First-principles data

DFT-PBEsol run on GaAl2P3 in I-4m2, no. 119, biaxially strained by -2% in the (100) plane finished: frequency of the lowest Γ-point optical mode (negative values denote imaginary frequencies) = 103.6 cm⁻¹, direction-averaged optical dielectric constant = 9.013, direction-averaged n(0) = 3.002
MACE-MPA-0 (machine-learned potential) run on ordered Ga0.25Al0.75N in C2/m, no. 12 finished: mean atomic volume = 10 Å³ per atom
HSE06@PBE run on PbZnTe2 in R3m, no. 160 finished: calculated Eg^dir = 1.816 eV
DFT-PBEsol run on PbZnSnSe4 in I-4, no. 82 finished: enthalpy of formation = -0.3 eV per atom
DFT-PBEsol run on BiSbSe2Te, nanosheet, both in-plane lattice constants changed by +0.75% (remark: without LO-TO splitting) finished: top zone-centre optical mode = 185 cm⁻¹
DFT (LDA) run on InGaAsBi in Pmm2, no. 25 finished: mean atomic volume = 29 Å³ per atom
DFT-PBEsol run on RuS2 in Pnnm, no. 58 (remark: without LO-TO splitting) finished: top zone-centre optical mode = 482 cm⁻¹
DFT-PBEsol run on MgAl2S4 in Pnma finished: mean atomic volume = 19 Å³ per atom; vs measured: volume = 19.10 Å³/atom (diffraction)
DFT-r2SCAN run on Li6TiCr2F18 in P-3m1, no. 164 finished: highest spin moment of any atom = 1.980 μB
AM05 run on hexagonal close-packed Pt finished: DOS near EF (about ±0.2 eV) = 1.847 states/eV per atom, mean Fermi speed = 3.816 10⁵ m/s, E − E_fcc = 64.41 meV atom⁻¹
DFT-PBE run on LaScTa2O8 in Cm, no. 8 (remark: doubtful) finished: reciprocal of the direction-averaged inverse hole effective mass = 5.195 m₀
MACE-MPA-0 (machine-learned potential) run on RhRuZn2 in Fm-3m, no. 225 finished: B0 = 150 GPa
DFT-PBEsol run on La2NiScO6 in P4/mmm, no. 123 finished: mean atomic volume = 12 Å³ per atom
PET-OMAD-S (machine-learned potential) run on hexagonal-diamond Ge in P6_3/mmc, no. 194 (remark: without LO-TO splitting) finished: top zone-centre optical mode = 285 cm⁻¹; vs measured: highest zone-centre phonon = 299 cm⁻¹ (4-layer polytype, powder, Raman)
DFT-PBEsol run on spinel Mg2SiO4, uniaxial strain ∥ [110]: -1.6% finished: mean atomic volume = 9 Å³ per atom; vs measured: unstrained Mg2SiO4 (Fd-3m): volume = 9.36 Å³/atom (diffraction)
DFT-PBEsol run on Zn3SSe2 in P3m1, no. 156, uniaxial strain ∥ [1-100]: +0.5% (remark: without LO-TO splitting) finished: top zone-centre optical mode = 308 cm⁻¹
DFT (LDA) run on ReMoO6 in P42_12, no. 90 finished: mean atomic volume = 13 Å³ per atom
DFT-r2SCAN run on CoCuGe2 in Pmn2_1, no. 31 finished: DOS near EF (about ±0.2 eV) = 0.366 states/eV per atom
DFT-r2SCAN run on Cd6SiGeO2 in Imm2, no. 44 (remark: doubtful: it includes the strain energy of another functional's geometry) finished: enthalpy of formation = -0.2 eV per atom
DFT-PBEsol run on TiTaCo6 in P4/mmm, no. 123, biaxially strained by +4.5% in the (100) plane, cell otherwise fixed (remark: doubtful) finished: calculated band gap = 0.0 eV
DFT-PBE run on Si2GeP4 in P2_1/m, no. 11 finished: mean atomic volume = 23 Å³ per atom
PET-OMat-S (machine-learned potential) run on SbAgSn2In2 in P-6m2, no. 187 finished: mean atomic volume = 26 Å³ per atom
PBE+D3(BJ) run on Sn5CdO6 in Pmm2, on the lattice of Sn5ZnO6 finished: DOS near EF (about ±0.4 eV) = 0.123 states/eV per atom
DFT-PBE run on CaCl2-type VO2 finished: enthalpy of formation = -2.5 eV per atom; vs measured: V2O4 (α, P21/c): formation enthalpy = -341.1 kcal/mol (298 K)